Within PBEsol, a (10-10) slab of zinc germanium nitride (R-3m) (4.3 Å thick film) is found to have an E_vac − EF of 4.93 eV. The (010) surface of ZrSiN2F2 (Fdd2) (4.9 Å film) was studied in PBEsol, where its electron affinity (EA) equals 3.73 eV. titanium orthosilicate (I-4m2) was studied in PET-MAD-S 1.6 (machine-learned potential), where its atomic volume equals 10.0 Å³/atom. A (10-10) slab of hexagonal dinickel phosphide (5.0 Å thick film) was studied in PBEsol, where its E_vac − EF equals 4.98 eV. Within PBE, a Bi-for-Se substitution (Bi_{Se}) in a sheet of tungsten diselenide (biaxial ε∥ = +1%, doping level 1 in 24) is found to have a computed maximum bandgap in the neighbourhood of the Fermi energy of 1.317 eV and a computed occupied-unoccupied gap of 0.000 eV. Within PBE+D3(BJ), a sheet of copper monoselenide (P4/nmm) (2L) is found to have an E_vac − EF of 5.45 eV. Within PBE, Fe substituting for Zn in MgZnO2 (Pmn21) (1 in 8) is found to have a total spin moment ms of the cell of 4.074 μB and a maximum local spin moment of 3.533 μB. IrCuAl4 (R-3m) was studied in PBE, where its average DOS within approximately ±0.2 eV of the Fermi level equals 0.343 states/eV per atom, its Hill-averaged shear modulus GH equals 43.82 GPa, its E_Hill equals 116.0 GPa, its single-crystal elastic constant C11 equals 164.2 GPa, its single-crystal elastic constant C12 equals 75.32 GPa and its single-crystal elastic constant C13 equals 81.04 GPa. A Cl-for-Br substitution (Cl_{Br}) in a sheet of Y2C2IBr (1 of 4 replaced) was studied in PBE (remark: doubtful), where its E_vac − EF equals 4.57 eV. Within PBE, a (11-20) slab of NiCuAl (P3m1) (4.0 Å thick film) is found to have an E_vac − EF of 4.39 eV. Within HSE06+D3(BJ), a (010) slab of Mg4Se3Te (Cm) (8.6 Å thick film) is found to have an ionization energy of 6.70 eV. ZrSnGeSiO8 (Imm2) was studied in PBEsol, where its D_calc equals 5.752 g/cm³, its mean distance to the closest neighbouring atom equals 1.864 Å, its unit-cell parameter a equals 6.451 Å, its b equals 6.481 Å, its c-axis lattice parameter equals 6.059 Å and its mean interatomic distance between tin and its 6 nearest neighbouring atoms equals 2.056 Å. NiPdSi (Amm2) was studied in r²SCAN, where its average DOS within approximately ±0.4 eV of the Fermi level equals 0.251 states/eV per atom. A neutral vacancy on the O sublattice (V_{O}) (next to 2 W) in tetragonal tungsten(VI) oxide (P4/ncc) (tungsten-rich, 32 atoms/cell) was studied in PBEsol (remark: doubtful: the cell, or its vacuum, may be too small for this result), where its energy of formation equals 1.47 eV. The (110) surface of zinc-blende InP (F-43m) (10.5 Å film) was studied in RPBE+D3(BJ), where its electron affinity (EA) equals 4.09 eV. When it is measured, the electron affinity is 4.4 eV ((110) face, derived from the photoelectric threshold). Within LDA, a C-for-N substitution (C_{N}) (site 1 of 5) in GaB4N5 (R3m) (with 6.67% carbon) (remark: doubtful) is found to have a total spin moment ms of the cell of 0.102 μB and a maximum local spin moment of 0.041 μB.